{"compound": "Nb₃WO₈", "space_group": "C222, no. 21", "method": "revPBE", "energy of formation [eV/atom]": -2.21}
{"compound": "niobium nitride", "space_group": "P-62m, no. 189", "method": "SCAN", "remark": "doubtful", "density of states within about 0.4 eV of the Fermi level [states/eV per atom]": 0.135}
{"compound": "NaHS", "space_group": "P21/m", "system": "(100) surface, 11.3 Å film", "method": "DFT-r2SCAN", "computed band gap [eV]": 3.66}
{"compound": "ordered WS₁.₅Se₀.₅", "space_group": "P3m1, no. 156", "system": "Fe_{W} center (next to 6 S), doped at 1 in 8, biaxially strained by +1% in the (0001) plane", "method": "MACE-MPA-0+D3(BJ) (machine-learned potential)", "substitution energy [eV]": 2.12}
{"compound": "MgHgZnTe₃", "space_group": "P3m1, no. 156", "system": "(11-20) slab, film 6.7 angstroms in thickness", "method": "DFT-r2SCAN", "surface energy [J/m2]": 0.28}
{"compound": "cubic cadmium selenide", "space_group": "F-43m, no. 216", "system": "(110) slab, film 10.9 angstroms in thickness", "method": "DFT-PBE", "surface energy [J/m2]": 0.27}
{"compound": "GeSeS", "space_group": "Cc, no. 9", "method": "DFT-PBE", "energy of formation [eV/atom]": -0.30}
{"compound": "In₅Ga₃Te₂Se₂S₄", "space_group": "P3m1, no. 156", "method": "PET-OMAD-S+D3(BJ) (machine-learned potential)", "energy of formation [eV/atom]": -0.44}
{"compound": "Ge₅SSe₂Te₂", "space_group": "Cm, no. 8", "system": "(010) slab, film 8.0 angstroms in thickness", "method": "DFT-PBEsol", "electron affinity [eV]": 4.14}
{"compound": "VHf₂NbO₈", "space_group": "I-4, no. 82", "method": "AM05", "largest spin moment on one atom [μB]": 1.765}
{"compound": "C11b molybdenum disilicide", "method": "PET-OMat-S (machine-learned potential)", "energy of formation [eV/atom]": -0.49, "measured": "formation enthalpy -131.8 kJ/mol (tetragonal, 298 K)"}
{"compound": "Ga₂AlN₂As", "space_group": "P3m1, no. 156", "system": "Si_{N} center (next to 4 Ga), 1 in every 8 substituted", "method": "DFT-PBEsol", "substitution energy [eV]": 1.77}
{"compound": "Sn2HfGeN4", "space_group": "Cm", "system": "V substituting for Ge, 1 in 4", "method": "DFT-PBE", "net spin moment of the cell [μB]": 1, "largest spin moment on one atom [μB]": 0.570}
{"compound": "monoclinic yttrium oxide", "space_group": "C2/m, no. 12", "method": "PET-OMAD-S (machine-learned potential)", "volume [Å³/atom]": 13.5, "measured": "Y2O3 (Ia-3): volume 14.81 Å³/atom (diffraction)"}
{"compound": "In₂GaP₃", "space_group": "Imm2, no. 44", "system": "(100) slab, film 8.1 angstroms in thickness", "method": "DFT-PBE", "computed band gap [eV]": 1.34}
{"compound": "hafnium oxysulfide", "space_group": "P2₁3, no. 198", "system": "(001) slab, film 11.3 angstroms in thickness", "method": "PW91", "electron affinity [eV]": 2.97}
{"compound": "In₄GaSbAs₄", "space_group": "Imm2, no. 44", "method": "r²SCAN+D3(BJ)", "remark": "doubtful: it includes the strain energy of another functional's geometry", "energy of mixing from In4GaSb5 and In4GaAs5 in the Imm2 structure [meV/atom]": 1.594}
{"compound": "L21 MnNi₂Sb", "system": "(110) slab, film 8.4 angstroms in thickness", "method": "MACE-MPA-0 (machine-learned potential)", "surface energy [J/m2]": 0.86}
{"compound": "NbMoSi₄", "space_group": "Cmmm, no. 65", "system": "(100) slab, film 6.9 angstroms in thickness", "method": "DFT-PBEsol", "density of states within about 0.2 eV of the Fermi level [states/eV per atom]": 0.762}
{"compound": "Pb₄SnSeTe₃S", "space_group": "Imm2, no. 44", "method": "PET-MAD-S 1.6 (machine-learned potential)", "highest zone-centre vibration of the computed cell [cm⁻¹]": 181.8}
{"compound": "TaSiC₂", "space_group": "R3m, no. 160", "system": "neutral V_{Ta} center, supercell of 28 atoms", "method": "optB86b-vdW", "density of states within about 0.4 eV of the Fermi level [states/eV per atom]": 0.244}
{"compound": "ordered Mg₀.₅Zn₀.₅O", "space_group": "P3m1, no. 156", "system": "Al_{Zn} center (site 2 of 2), 1 in every 8 substituted", "method": "optB88-vdW+U", "computed widest gap near the Fermi level [eV]": 2.319, "computed gap between filled and empty levels [eV]": 0.000, "measured": "Mg0.5Zn0.5O (alloy, P63mc): band gap 4.5 eV (film)"}
{"compound": "Ca2PbO4", "space_group": "Pbam", "method": "DFT-PBEsol", "remark": "doubtful: it includes the strain energy of another functional's geometry", "energy of formation [eV/atom]": -2.22}
{"compound": "Si₄C", "space_group": "I-4m2, no. 119", "system": "Sb_{Si} center (site 5 of 5), 2.5% Sb doping", "method": "DFT-r2SCAN", "density of states within about 0.4 eV of the Fermi level [states/eV per atom]": 0.081}